Calculated properties

tetragonal CuTl2LiSe4 [#82] by HSE06 -> volume per atom 26 Å³/atom
rhombohedral AlGaSbAs [#160], H_i by the study of a defect (r²SCAN, against HSE06's band edges) -> defect formation enthalpy at mid-gap E_F under the growth conditions most favourable to the defect 1.48 eV
triclinic V2NiTe2O10 [#2] by r²SCAN+U -> surface oxygen vacancy formation energy 2.05 eV
CdTiNb2O8 [P2] by r²SCAN -> total magnetic moment per atom 0.0 μ_B/atom
La9In3O2 [P-3m1] by r²SCAN -> ΔH_f -1.2 eV per atom
trigonal InPt2Te3 [#164] by HSE06 -> theoretical bandgap energy 0.0 eV
Mn2Ti Laves phase, (11-22)-oriented surface by r²SCAN -> E_surf 2.1 J/m²
YCrO4 [I41/a] by r²SCAN (remark: the magnetic order is undecided) -> largest local moment 0.78 Bohr magnetons, net magnetization 0.17 T, min(E_non-FM) − E_FM 1 meV per magnetic atom
orthorhombic NbBi3O7 [#20], (0 0 1)-oriented surface by r²SCAN+rVV10 (remark: from the mean of two faces 1.1 eV apart; about 1.3 eV less on a face of like energy) -> χ (semilocal DFT) 3.01 eV, semilocal ionization energy 5.31 eV
bixbyite In2O3, In_i by the study of a defect (r²SCAN, against HSE06's band edges) -> defect formation enthalpy at mid-gap E_F under the growth conditions most favourable to the defect -0.09 eV, ΔE_f of the interstitial (E_F at mid-gap, μ of the pure element) -0.12 eV
cubic ZnNi3 [#221], (1 1 1)-oriented surface by r²SCAN -> E_surf 1.8 J/m²
tetragonal Pd2BaO4 [#88] by r²SCAN -> volume per atom 15 Å³/atom
triclinic Ir8GaCu8Sr15O48 [#1] by r²SCAN+U (remark: the magnetic order is undecided) -> largest local moment 1.11 Bohr magnetons, net magnetization 0.00 T, min(E_non-FM) − E_FM -21 meV per magnetic atom
cubic TiSrO3 by r²SCAN+rVV10 -> DOS effective mass of electrons m_de 2.28 m_0, m*_DOS,h 5.15 m_0, electron effective mass in the lightest direction 0.68 m_0, heaviest principal electron mass 0.68 m_0, lowest hole effective mass in any crystal direction 1.82 m_0 [observed: electron mass = 1.5 mₑ (a cyclotron mass, at a low temperature, by quantum oscillations, on electron-doped single crystals)]
triclinic CaSi2B2O8 [#2], (1 -2 0)-oriented surface by r²SCAN+rVV10 -> E_surf 1.1 J/m²
tetragonal Ga2Mn [#123] by PBEsol -> volume per atom 14 Å³/atom